Formula; Space group; System; Theory; Remark; Volume [Å³/atom]; experiment
Cd2BiSbO6; No. 148; -; r2SCAN+D3(BJ); -; 14.1; -
RuNi2AgAl4; No. 123; -; rev-vdW-DF2; -; 13.3; -
zirconium nitride; No. 160; -; r2SCAN-L; -; 12.3; ZrN (Fm-3m): volume 11.99 Å³/atom (diffraction)
Lu2C3N6; No. 155; +2.25% (10-10) biaxial strain; r2SCAN; -; 15.3; unstrained Lu2C3N6 (R32): volume 15.16 Å³/atom (293 K, diffraction)
Mg2NiO3; Immm; -0.5% uniaxial strain along [100]; r2SCAN; -; 9.2; -
Mg2Si2PSb3; C2; -; PBEsol; -; 27.2; -
YAgSSe; No. 35; -; r2SCAN; -; 23.2; -
HfZr5N6; No. 123; -; PBEsol; -; 11.7; -
MnC2N2S2; No. 2; -; r2SCAN+rVV10; -; 17.4; MnC2N2S2 (C2/m): volume 18.02 Å³/atom (2 K, diffraction)
AlGeO3; No. 162; under 5 GPa; PET-MAD-S 1.6 (machine-learned potential); -; 11.3; -
Sr3SSe2; P-3m1; at 0.5 GPa; PBEsol+D3(BJ); -; 27.4; -
Cs2KCoH6; No. 225; -; MACE-MPA-0 (machine-learned potential); -; 16.3; -
tin carbide; No. 156; +2.4% (0001) biaxial strain; r2SCAN; -; 16.7; -
NaCsSeO4; No. 82; -; r2SCAN; -; 23.3; -
PtAu; No. 194; -; LDA; -; 15.8; -
Li3PTe4; I-43m; -; r2SCAN; -; 26.8; -
FrAu3S2; No. 164; -; r2SCAN+SOC; -; 30.7; -
GeS2; P3121; -0.75% biaxial strain in the (0001) plane; PBEsol; -; 22.3; unstrained GeS2 (I-42d): volume 22.88 Å³/atom (diffraction)
cubic cadmium telluride; -; uniaxial [110] strain of -1.6%; HSE06; -; 35.1; unstrained CdTe (F-43m): volume 34.01 Å³/atom (diffraction)
alpha-PbO2-type GeO2; Pbcn; -; TM; -; 9.3; GeO2 (P42/mnm): volume 9.26 Å³/atom (diffraction)
La3YO8; No. 8; -; HSE06; -; 14.7; -
Ta2O5; C2/m; -; rVV10; doubtful; 14.3; Ta2O5 (Pmmm): volume 12.73 Å³/atom (diffraction)
HfZrTi2S8; No. 156; -; SCAN+rVV10; -; 20.8; -
L12 Ni3Ge; -; uniaxial [111] strain of +0.8%; r2SCAN+rVV10; -; 10.9; -
MgGeAs2; I-42d; at 2 GPa; PBEsol; -; 23.8; -
ZrAu2Al; No. 194; -; vdW-DF2; -; 20.4; -
Ni7Al; No. 139; +0.75% (100) biaxial strain; PET-OMat-S (machine-learned potential); -; 11.0; -
ZnAl; No. 166; -; MACE-MPA-0 (machine-learned potential); -; 15.9; -
Cu2CdSnSeTe3; Cm; -; N12; -; 28.4; -
Hg2SnGeP4; I-4; -; PET-MAD-S 1.6 (machine-learned potential); -; 23.9; -
Ca2CN2BrI; Cm; -; r2SCAN; -; 23.9; -
AgNi2VS4; No. 111; -; r2SCAN; -; 20.7; -